Calculated properties

When BiVC₂ (No. 156) is calculated with PBE+D3(BJ), the lattice constant a is 3.453 Å, the lattice constant c is 18.10 Å, the density is 7.566 g/cm³ and the mean distance to the nearest neighbour is 2.092 Å. We ran DFT-r2SCAN on BaCrSb₂ (No. 139) and found that its net magnetic moment is 0.00 μB/atom. We ran RPBE on 2H delafossite AgAlO₂ and found that its calculated smallest direct gap is 2.735 eV. We ran DFT-PBE on PbCaZrSnO6 (F-43m) and found that its calculated smallest direct gap is 3.208 eV. When Ba₃Al₂Si₂ (No. 71) is calculated with DFT (LDA), the density of states within about 0.2 eV of the Fermi level is 0.543 states/eV per atom. When In2Ga2AlAs5 (R3m) (+1% biaxial strain in the (0001) plane) is calculated with PET-MAD-S 1.6 (machine-learned potential), the volume is 25.4 Å³/atom. When ordered In₀.₇₅Ga₀.₂₅N (No. 160) is calculated with WC, the formation energy is -0.22 eV/atom. We ran DFT-PBEsol on ordered In₀.₅Al₀.₅N (No. 156) (+2% biaxial strain in the (11-20) plane, other dimensions held) and found that its mean distance to the nearest neighbour is 1.978 Å, its shortest distance from N to its first shell of neighbours is 1.893 Å and its longest distance from N to its first shell of neighbours is 2.217 Å. We ran rev-vdW-DF2 on MnFeBr₆ (No. 146) (+3.6% biaxial strain in the (0001) plane) and found that its largest spin moment on one atom is 3.595 μB, its energy relative to the unstrained cell is 10.29 meV/atom and its mean in-plane stress, positive in tension is 1.707 GPa. When VTiSi₂ (No. 11) is calculated with DFT-PBE, the mean distance from the V site to its 7 nearest neighbours is 2.555 Å. When CdZnSn2O6 (R3) is calculated with PBE0@PBE, the calculated band gap is 3.34 eV. We ran DFT-r2SCAN on ordered Hf₀.₅Zr₀.₅N (No. 123) and found that its volume is 11.8 Å³/atom. We ran DFT-PBE on KBiO₂ (No. 166) and found that its mean electron effective mass is 0.35 m_e. When ordered Ga₀.₅Al₀.₅P (No. 156) is calculated with PET-OMAD-S (machine-learned potential), the volume is 20.3 Å³/atom. We ran DFT-PBE on PdNi₃Ag₂Sn₂ (No. 6) and found that its lattice constant a is 4.687 Å, its lattice constant b is 4.478 Å, its lattice constant c is 5.947 Å, its density is 9.789 g/cm³, its mean distance to the nearest neighbour is 2.680 Å and its β of the conventional cell is 90.39 °. We ran PET-OMat-S (machine-learned potential) on TaNbS₅ (No. 38) (at 3 GPa) and found that its volume is 23.8 Å³/atom. We ran DFT-PBEsol on Ga2NP (P3m1) (-1.5% biaxial strain in the (0001) plane) and found that its strain normal to the (0001) plane is 0.709 %. When ordered PbZr₀.₅Hf₀.₅O₃ (No. 160) (+1.6% uniaxial strain along [0001]) is calculated with GW (G0W0 from PBE), the calculated smallest direct gap is 3.784 eV. We ran DFT-PBEsol on rhombohedral BiAlO₃ (No. 161) and found that its hole mass (harmonic mean over directions) is 1.536 m_e. When a 2D sheet of Zr₃SnS₈ is calculated with DFT-PBE, the mean in-plane Young's modulus of the sheet is 59.62 N/m. We ran DFT-PBEsol on ordered Mg₀.₅Hg₀.₅Se₀.₇₅Te₀.₂₅ (No. 6) (on the lattice of Cd2Hg2Se3Te) and found that its mean distance to the nearest neighbour is 2.665 Å and its mean distance from the Mg site to its 4 nearest neighbours is 2.665 Å. When CuGeAl₂S₅ (No. 156) is calculated with DFT (LDA), the density of states within about 0.2 eV of the Fermi level is 0.344 states/eV per atom. We ran DFT-r2SCAN on Ag (Fm-3m) and found that its density of states within about 0.2 eV of the Fermi level is 0.258 states/eV per atom, its mean Fermi velocity is 14.70 10⁵ m/s, its shear modulus (Hill average) is 30.90 GPa, its Young's modulus (Hill average) is 84.34 GPa, its Poisson's ratio (Hill average) is 0.365 and its longitudinal speed of sound in a polycrystal is 3.746 km/s. When Ag (Fm-3m) is measured, the shear modulus is 29 GPa (fcc), the Young's modulus is 82.7 GPa (293 K, isotropic aggregate), the Poisson's ratio is 0.37 (polycrystal, 295 K) and the longitudinal speed of sound is 3700 m/s (298 K, approximate typical value). We ran DFT-PBEsol on Ca₂TiSnO₆ (No. 25) (on the lattice of Pb2TiSnO6) and found that its mean distance to the nearest neighbour is 2.025 Å and its mean distance from the Ca site to its 8 nearest neighbours is 2.650 Å. We ran PBE+D3(BJ) on Cr₂O₃S₃ (No. 35) and found that its density is 2.081 g/cm³, its mean distance to the nearest neighbour is 1.831 Å, its lattice constant a is 6.189 Å, its lattice constant b is 9.436 Å, its lattice constant c is 6.782 Å and its mean distance from the Cr site to its first shell of neighbours is 2.010 Å. We ran PET-OMAD-S (machine-learned potential) on AgCu₂Al (No. 160) (at 4.5 GPa) and found that its volume is 13.0 Å³/atom. When VWN₂ (No. 156) is calculated with DFT-PBEsol, the density is 9.837 g/cm³, the mean distance to the nearest neighbour is 1.890 Å, the lattice constant a is 2.982 Å, the lattice constant c is 5.759 Å and the mean distance from the V site to its 4 nearest neighbours is 1.868 Å. We ran DFT-PBEsol on Cr2O3 (R-3c) (+1.5% uniaxial strain along [11-20]) (remark: doubtful) and found that its hole mass (harmonic mean over directions) is 2.517 m_e. When CoFeB (Ima2) is calculated with MACE-MPA-0 (machine-learned potential), the lowest optical phonon at the zone centre (negative if imaginary) is 149.1 cm⁻¹. We ran PET-OMAD-S+D3(BJ) (machine-learned potential) on ordered Hf₀.₅Zr₀.₅Cl₄ (No. 3) and found that its formation energy is -1.92 eV/atom. We ran PBE+U on Li₃Fe₄CdO₈ (No. 12) and found that its lattice constant a is 10.51 Å, its lattice constant b is 6.082 Å, its lattice constant c is 6.226 Å and its β of the conventional cell is 125.2 °. When 4H-SiC (No. 186) (-0.75% biaxial strain in the (0001) plane) is calculated with DFT (LDA), the energy relative to the unstrained cell is 2.681 meV/atom and the mean in-plane stress, positive in tension is -4.795 GPa.